Calculated properties

Sc2AlGaSiO8 (space group Cm) was studied in PBEsol, where its volume per atom equals 10.4 Å³/atom.

Within PBEsol, θ-Al$_{2}$Cu (space group I4/mcm) is found to have a volume per atom of 14.5 Å³/atom. In experiments on it, the volume is 14.96 Å³/atom (diffraction).

Within PBE, AgAsK$_{2}$ (space group Cmcm) is found to have a volume per atom of 30.9 Å³/atom. Experiment gives AgAsK2 (C2221) a volume of 29.86 Å³/atom (diffraction).

Within MEAM (force field), CsCl-type CoTi is found to have a volume per atom of 12.5 Å³/atom.